Simulation summary

Calculations on CsCl-type MnRh (+1.6% biaxial strain in the (110) plane) with DFT-PBEsol yield a volume of 13.6 Å³ per atom. In the lab, unstrained MnRh (Pm-3m) shows a volume of 14.20 Å³/atom (diffraction).
With DFT-PBEsol, we obtain for monoclinic Cs2RbTlPd2S4 (Cm) (+1.12% shear strain between [001] and [010]) (remark: doubtful) a static dielectric constant of 15.0.
With hybrid DFT (HSE06), we obtain for rhombohedral AuSbF6 (R-3) a volume of 19.4 Å³ per atom.
With r2SCAN+rVV10, we obtain for tetragonal CaCo2SiSn (I4mm) a volume of 16.9 Å³ per atom.